HSE12 run on SnGe7 (space group P-4m2) finished: calculated minimum direct band gap = 0.539 eV [lab value: SnGe7 (alloy, Fd-3m): band gap = 0.44 eV (film, 295 K, micro-photoluminescence peak of the direct band-edge emission)]
r2SCAN+rVV10 run on Pt4S5Te3 (space group P3m1) finished: DOS within ~0.4 eV of E_F = 0.213 states/eV per atom
HSE06 run on TiTaV₂Ge₂ (space group P4mm) finished: atomic volume = 14.9 A^3/atom
HSE06 run on TaMo₅ (space group Cmmm), at p = 5 GPa finished: calculated bandgap = 0.00 eV
HSE06 run on Rb₂TeO₄ (space group I4/mmm) finished: lowest zone-center optical phonon frequency (negative if imaginary) = 95.77 cm⁻¹
PBEsol on HSE06 bands+SOC run on ordered In₀.₅Al₀.₅P₀.₅As₀.₅ (space group R3m), at p = 1 GPa finished: isotropically averaged electron mobility μ_e at 300 K = 421.7 cm² V⁻¹ s⁻¹, 300 K electron mobility parallel to the basal plane = 366.9 cm² V⁻¹ s⁻¹, μ_n (∥ c, T = 300 K) = 531.2 cm² V⁻¹ s⁻¹, isotropically averaged hole mobility (T = 300 K) = 195.3 cm² V⁻¹ s⁻¹, mobility of holes parallel to the basal plane at T = 300 K = 244.0 cm² V⁻¹ s⁻¹, μ_h (∥ c, 300 K) = 97.87 cm² V⁻¹ s⁻¹
PBEsol run on ordered TiPtNiIn₀.₅Al₀.₅ (space group P-4m2), ε_[001] = -1%, uniaxial finished: DOS within ~0.2 eV of E_F = 0.779 states/eV per atom, elastic strain energy = 0.218 meV/atom, uniaxial stress σ (positive in tension) = -0.521 GPa
HSE03 run on hcp Ti, sheared by +5.4% between the [0001] and [11-20] axes finished: DOS within ~0.2 eV of E_F = 0.711 states/eV per atom, mean magnitude of the group velocity on the Fermi surface = 3.650 10⁵ m/s, elastic strain energy = 10.23 meV/atom, tangential stress = 3.395 GPa
r2SCAN+SOC run on ordered In₀.₇₅Al₀.₂₅As₀.₂₅Sb₀.₇₅ (space group Amm2) finished: ΔE_f = -0.28 eV/atom
HSE06+BSE run on YCd₂SbO₆ (space group R3), sheared by +2.25% between the [0001] and [11-20] axes finished: n_BSE(589 nm) = 2.083
HSEsol+SOC run on Cs2Li4BiSb (space group Pmm2) (remark: doubtful) finished: directionally averaged hole effective mass (harmonic mean) = 0.307 m₀
HSE06 run on Ag2O3 (space group Fdd2), -1.5% uniaxial strain along [001] finished: calculated minimum direct band gap = 2.094 eV, elastic strain energy = 0.365 meV/atom, uniaxial stress σ (positive in tension) = -0.600 GPa
mBEEF run on TaNb3As4 (space group C2) finished: calculated bandgap = 0.00 eV
HSE06 run on La₂Sc₂Ge₂N (space group I4/mmm) finished: calculated bandgap = 0.00 eV
r2SCAN run on TaRhNi2 (space group P4/mmm) finished: Debye temperature (elastic) = 436.0 K
r2SCAN+rVV10 run on ordered GeSe₀.₅Te₀.₅ (space group R3m), ε_[1-100] = -1.5%, uniaxial finished: atomic volume = 26.7 A^3/atom